Computed values

We ran rVV10 on IBrCl2 [P-1] and found that its E_f is -0.49 eV atom⁻¹.
When Ru8 W1 [I4/mmm] is calculated with PET-OMat-S (machine-learned potential), the E_f is 0.09 eV atom⁻¹.
We ran rev-vdW-DF2 on Al1 S1 Sb1 Si1 [P3m1] and found that its E_f is -0.38 eV atom⁻¹.
We ran r²SCAN on ordered Ga2.5Al0.5N2P [R3] and found that its E_f is -0.51 eV atom⁻¹.
When SrCuBi [P4/nmm] is calculated with PBEsol+D3(BJ), the E_f is -0.52 eV atom⁻¹.
When Hf1 Mo1 S6 V1 [P312] is calculated with rev-vdW-DF2, the E_f is -1.10 eV atom⁻¹.
When Al1 Pd1 Tc1 Ti1 [F-43m] is calculated with PET-OMat-S (machine-learned potential), the E_f is -0.65 eV atom⁻¹.
We ran r²SCAN+SOC on C1 Ca3 [Cmme] (remark: doubtful: it includes the strain energy of another functional's geometry) and found that its E_f is 0.38 eV atom⁻¹.
We ran AM05 on antiperovskite Ni3GaC and found that its E_f is -0.14 eV atom⁻¹.
When S2 Sb3 Te2 [C2/m] is calculated with r²SCAN (remark: doubtful: it includes the strain energy of another functional's geometry), the E_f is -0.04 eV atom⁻¹.
When Co1 Fe1 Ni2 [Pmmm] is calculated with r²SCAN (remark: doubtful: it includes the strain energy of another functional's geometry), the E_f is -0.08 eV atom⁻¹.
We ran LDA on C1 Na1 [Fm-3m] and found that its E_f is 2.59 eV atom⁻¹. When Na2C2 (I41/acd) is measured, the formation enthalpy is 17.16 kJ/mol, or 0.04445 eV/atom (powder, 298.15 K, National Bureau of Standards selected value from thermochemical measurements).
We ran PBEsol on ordered Sr0.5Ca0.5InAlTe4 [P422] and found that its E_f is -0.74 eV atom⁻¹.
When ZrTaAu8 [Cmmm] is calculated with r²SCAN-L (remark: doubtful: it includes the strain energy of another functional's geometry), the E_f is -0.12 eV atom⁻¹.
We ran PBEsol on Mg6 Se1 Te5 [C2/m] and found that its E_f is -0.89 eV atom⁻¹.
When Cr1 Si2 [Fddd] is calculated with PBEsol, the E_f is -0.43 eV atom⁻¹. Measurements on Cr1 Si2 (hexagonal, P6222) find a formation enthalpy of -100.5 kJ/mol, or -0.3472 eV/atom (298 K).
When Br1 C6 Cl4 N1 O1 [P21] is calculated with r²SCAN+D3(BJ)-ATM, the E_f is 0.00 eV atom⁻¹.
When Ru2NiSnSi2 [P4/mmm] is calculated with LAK (remark: doubtful: it includes the strain energy of another functional's geometry), the E_f is -0.23 eV atom⁻¹.
We ran r²SCAN+SOC on Lu3Si7 [Cmmm] and found that its E_f is -0.39 eV atom⁻¹.
When La1 O4 Pd1 [P-1] is calculated with PBEsol, the E_f is -1.54 eV atom⁻¹.
We ran HSE06 on C1 Se2 [P-3m1] (remark: doubtful: it includes the strain energy of another functional's geometry) and found that its E_f is 1.60 eV atom⁻¹.
When ordered TaReS0.5Te3.5 [P3m1] is calculated with HSE06 (remark: doubtful: it includes the strain energy of another functional's geometry), the E_f is -0.25 eV atom⁻¹.
When In1 Ni1 Zn2 [P63/mmc] is calculated with r²SCAN, the E_f is -0.09 eV atom⁻¹.
When Au3CuIn2 [P3m1] is calculated with SevenNet-0 (machine-learned potential) (remark: doubtful: it relaxed to a cell whose proportions differ from the given one's by over 8%), the E_f is 0.00 eV atom⁻¹.
We ran HSE06 on Cu2 In3 Ti3 [P-62m] (remark: doubtful) and found that its E_f is -0.15 eV atom⁻¹.
We ran LDA on Ge1 Hg1 Se1 [P21/m] (remark: doubtful: it includes the strain energy of another functional's geometry) and found that its E_f is -0.12 eV atom⁻¹.
We ran LDA on F6 Sr1 V1 [Fm-3m] (remark: doubtful: it includes the strain energy of another functional's geometry) and found that its E_f is -3.54 eV atom⁻¹.
When NbPt8 [I4/mmm] is calculated with r²SCAN, the E_f is -0.42 eV atom⁻¹.
When Cs1 F1 I1 [I4/mmm] is calculated with WC, the E_f is -2.18 eV atom⁻¹.
We ran MS1 on Ba1 Cu1 Zn2 [Cmcm] and found that its E_f is -0.18 eV atom⁻¹.
We ran PET-OMat-S+D3(BJ) (machine-learned potential) on Zn8SeTe7 [Pmm2] and found that its E_f is -0.41 eV atom⁻¹.
We ran vdW-DF-C09 on Co3 Ru2 Si10 [R-3m] (remark: doubtful: it includes the strain energy of another functional's geometry) and found that its E_f is -0.39 eV atom⁻¹.